Calculated properties

| Crystal | Space group | System | Theory | Remark | Volume [A^3/atom] | observed |
|---|---|---|---|---|---|---|
| AgSi2P3 | Imm2 | - | vdW-DF-cx | - | 19.7 | - |
| ordered In0.2Al0.8N | R-3m | at a pressure of 12 GPa | PET-MAD-S 1.6+D3(BJ) (machine-learned potential) | - | 8.6 | - |
| MoTiGe2Si2 | Amm2 | +2% [001] uniaxial strain | HSE06 | - | 14.5 | - |
| Mg6Ga2N | Fm-3m | - | r2SCAN | - | 17.4 | - |
| B2NP | P3m1 | at a pressure of 8 GPa | HSE06 | - | 8.4 | - |
| Ca2PtGaO6 | R-3 | at 12 GPa | r2SCAN | - | 10.6 | - |
| GaKMg2S4 | I-42m | - | HSE06 | - | 23.5 | - |
| HgMg2SSe2 | P3m1 | - | N12 | - | 25.6 | - |
| CdRh3 | P6_3/mmc | - | LDA | - | 14.4 | - |
| ZnSn3O4 | Amm2 | -1% (001) biaxial strain | HSE06+D3 | - | 17.1 | - |
| Ga2InY3La3Ge3 | C2 | +3% (001) biaxial strain | r2SCAN | - | 27.4 | - |
| CuAuNi2 | Cmmm | - | HSE06 | doubtful | 13.7 | - |
| Ni2Nb | Cmcm | -0.8% (001) biaxial strain | SevenNet-0 (machine-learned potential) | - | 13.0 | - |
| Pd2NiSn4 | R-3m | - | HSE12s+SOC | - | 20.0 | - |
| ZnAgCu2 | P4/mmm | - | PBEsol | - | 13.2 | - |
| ordered Ge0.75Si0.25 | R3m | -1% (0001) biaxial strain | Tersoff (force field) | - | 21.6 | - |
| Ag2LaSi2 | I4/mmm | - | r2SCAN | - | 19.8 | volume = 19.63 Å³/atom (diffraction) |
| K2TeS3 | Cc | - | LDA | - | 27.9 | K2TeS3 (P21/c): volume = 31.75 Å³/atom (293 K, diffraction) |
| PdFeZr2 | P4/mmm | - | HSE06 | doubtful | 18.2 | - |
| Hg2CdTe3 | Cmc2_1 | - | r2SCAN | - | 35.4 | - |
| PtAu | P63/mmc | - | MACE-MPA-0 (machine-learned potential) | - | 16.7 | - |
| ordered PbSe0.5Te0.5 | Pmm2 | +2.4% [010] uniaxial strain | LDA | - | 30.6 | - |
| Mg2HfTiN4 | P2/m | +1.5% uniaxial strain along [001] | r2SCAN | - | 10.6 | - |
| IrB | P63/mmc | - | SOGGA | - | 10.3 | - |